First-principles data

r2SCAN+rVV10 run on Ti2Ga (P63/mmc, hexagonal) finished: atomic volume = 15.8 A^3/atom; vs measured: volume 16.15 Å³/atom (diffraction)
r²SCAN run on TaPt3 (Pmmn) finished: atomic volume = 15.6 A^3/atom; vs measured: volume 15.39 Å³/atom (diffraction)
HSE06+D3 run on WMoTe4 (P-6m2) finished: atomic volume = 25.5 A^3/atom
r²SCAN run on La2PdPtP2 (P-6m2, hexagonal) finished: atomic volume = 21.2 A^3/atom